Compound & Symmetry & System & Theory & V/N [Å3/atom] & expt. \\
\hline
B4 Co4 Ho1 & P42/nmc & - & DFT (PBE) & 9.7 & - \\
Fe$_9$MnPtPd & Pm, no. 6 & - & PET-OMat-S (machine-learned potential) & 12.4 & - \\
elemental selenium (Se) & P3$_1$21, no. 152 & (0001) plane strained biaxially by -1.6% & SevenNet-l3i5+D3(BJ) (machine-learned potential) & 24.8 & unstrained Se (P3121): volume = 27.26 Å³/atom (diffraction) \\
ordered Ge$_{0.5}$Si$_{0.5}$O$_2$ & P2$_1$2$_1$2, no. 18 & (100) plane strained biaxially by +2.4% & PET-OMAD-S (machine-learned potential) & 8.7 & - \\
Co2Ni3Si10 & C2/m & -1% biaxial strain in the (001) plane & PET-OMat-S (machine-learned potential) & 12.9 & - \\
2H-copper(I) aluminate & - & (0001) plane strained biaxially by +1.2% & rigid-ion Morse (force field) & 10.1 & unstrained CuAlO2 (P63/mmc): volume = 9.99 Å³/atom (diffraction) \\
Al2PAs & R3m & at 4 GPa & LAK & 21.1 & - \\
ZrRuP & Pnma & - & DFT (r2SCAN) & 15.3 & - \\